We ran GW (G0W0 from r2SCAN) on 3R-zirconium dichloride (start: r²SCAN) and found that its theoretical energy band gap is 1.45 eV. We ran r2SCAN+rVV10 on hexagonal MoPoSe2 [P-6m2] and found that its cell volume per atom is 24.9 Å³ per atom. When Sr3Nb2O7 [I4/mmm] is calculated with r2SCAN+rVV10, the net spin moment is 0.00 Bohr magnetons per atom. We ran r2SCAN+rVV10 on orthorhombic TaRbOCl4 [Pmn2_1] and found that its cell volume per atom is 24.3 Å³ per atom. When SrLa2S2F4 [I4/mmm] is calculated with r²SCAN, the cell volume per atom is 18.1 Å³ per atom. When cubic Sn2Cs2S5 [P-43m] (gap: G0W0, wavelength: 589, thickness: 500) is calculated with r2SCAN+rVV10 with independent particles and G0W0's gap, the polarization anisotropy of the absorption onset is 0.00 eV, the optical absorption coefficient α at 589 nm is 0.00 per μm, the electronic contribution to the relative permittivity at the independent-particle level is 3.50 and the Abbe coefficient is 21.3. When orthorhombic ordered Sn0.2Si0.8 [Pnma] is calculated with HSE06+D3, the theoretical energy band gap is 0.68 eV. We ran r2SCAN+rVV10 on monoclinic InBaKBr4 [Cc] and found that its ρ_calc is 4.33 g/cc, its formation energy with respect to competing phases is 21 meV/atom and its cohesive energy per atom is 3.53 eV/atom. When rhombohedral SnGa2SrO6 [R-3] is calculated with HSE06, the net spin moment is 0.00 Bohr magnetons per atom. We ran r2SCAN+rVV10 on orthorhombic ClO2PF6 [Cmm2] and found that its enthalpy of formation is -1.84 eV/atom. When cesium bismuth bromide perovskite is calculated with HSE06+D3, the cell volume per atom is 37.2 Å³ per atom. Experiment gives it a volume of 38.79 Å³/atom (diffraction). When rhombohedral magnesium metagermanate [R32] is calculated with r²SCAN, the ρ_calc is 5.01 g/cc and the formation energy with respect to competing phases is 69 meV/atom. Experimentally, MgGeO3 (ilmenite, R-3) has a density of 4.97 g/cm³. When tetragonal AuRbS2 [P4/mbm] is calculated with HSE06, the theoretical minimum direct band gap is 2.57 eV. When trigonal Sc2PCl2 [P-3m1] is calculated with r²SCAN, the minimum over directions of the r2SCAN phonon-limited resistivity ρ at 300 K is 18.14 μΩ cm, the resistivity ratio of the least conductive to the most conductive direction at the r2SCAN level is 107.88, the ρph(77 K) from Ziman's formula with r2SCAN is 2.85 μΩ cm, the r2SCAN phonon-limited TCR at 300 K is 0.391 % per K, the r2SCAN Drude scattering time τ at 300 K is 16.2 fs and the r2SCAN plasma frequency is 3.34 eV. We ran r²SCAN on tetragonal magnesium indium sulfide [I-4] and found that its cell volume per atom is 25.6 Å³ per atom. In experiments on MgIn2S4 (Fd-3m), the volume is 21.80 Å³/atom (diffraction). We ran r²SCAN on cubic sodium bismuthate [Fd-3m] and found that its ρ_calc is 6.01 g/cc, its formation energy with respect to competing phases is 70 meV/atom and its cohesive energy per atom is 3.58 eV/atom. Experiment gives NaBiO3 (R-3) a density of 6.5 g/cm³ (given as relative density).